DFT results

Task: estimate the r²SCAN result for HfTiPt3Ni3 (Fmmm, no. 69).
Answer: density of states N(E) averaged over approximately EF ± 0.4 eV 0.459 states/eV per atom

Experiment gives Co (P63/mmc) an ordered moment of 1.71 μB (powder, for Co).
Q: What does GGA-PBEsol give for hcp Co (P63/mmc)?
A: The density of states N(E) averaged over approximately EF ± 0.2 eV is 0.851 states/eV per atom, the DOS spin polarization near EF is -62.50 % and the largest local magnetic moment (spin contribution) is 1.552 Bohr magnetons.

Q: What does r²SCAN give for Sn3P2Se6 (P-3, no. 147) (at the lattice parameters of Sn3As2Se6)?
A: The average nearest-neighbor distance ⟨dNN⟩ is 2.451 Å and the average P-site bond length (3 nearest neighbors) is 2.267 Å.

Experimentally, Ga2O3 (β, C2/m) has a smallest direct gap of 4.9 eV (ARPES).
Task: estimate the mBEEF result for Ga2O3 (Pnma, no. 62).
Answer: calculated Eg^dir 2.385 eV